{"formula": "GaAlN2", "sg": "R-3m", "case": "at 9 GPa", "xc": "TASK", "computed band gap [eV]": 3.76}
{"formula": "AgZnGaAl2", "sg": "I4mm", "case": "constrained to the MgZnGaAl2 lattice", "xc": "hybrid DFT (HSE06)", "computed band gap [eV]": 0.00}
{"formula": "Mg4YSc3Ir2", "sg": "Amm2", "case": "-1.5% biaxial strain in the (010) plane", "xc": "DFT (r2SCAN)", "computed band gap [eV]": 0.00}
{"formula": "Mg2PbSiSb4", "sg": "I-4", "case": "+1.6% equibiaxial strain in (001), other strain components zero", "xc": "hybrid DFT (HSE06)", "computed band gap [eV]": 0.67}
{"formula": "HfZrNbTe6", "sg": "P3m1", "case": "+0.8% (0001) biaxial strain", "xc": "rVV10", "computed band gap [eV]": 0.00}
{"formula": "Li3TaO4", "sg": "I-42m", "xc": "hybrid DFT (HSE06)", "computed band gap [eV]": 6.96, "lab value": "Li3TaO4 (alloy, Fm-3m): band gap = 4.65 eV"}
{"formula": "Lu2SSeH2", "sg": "P-3m1", "xc": "HISS+SOC", "computed band gap [eV]": 3.18}
{"formula": "W2MoSiC4", "sg": "P3m1", "xc": "AM05", "computed band gap [eV]": 0.00}
{"formula": "MgAcGeBr", "sg": "R-3m", "xc": "HSE06+D3(BJ)", "computed band gap [eV]": 1.35}
{"formula": "TaAu4", "sg": "I4/m", "xc": "WC", "computed band gap [eV]": 0.00}
{"formula": "La2GaSi3", "sg": "Pmm2", "xc": "r2SCAN+SOC", "computed band gap [eV]": 0.00}
{"formula": "TeP2O6F2", "sg": "P-3", "case": "+0.5% (0001) biaxial strain", "xc": "HSE06+D3", "computed band gap [eV]": 5.09}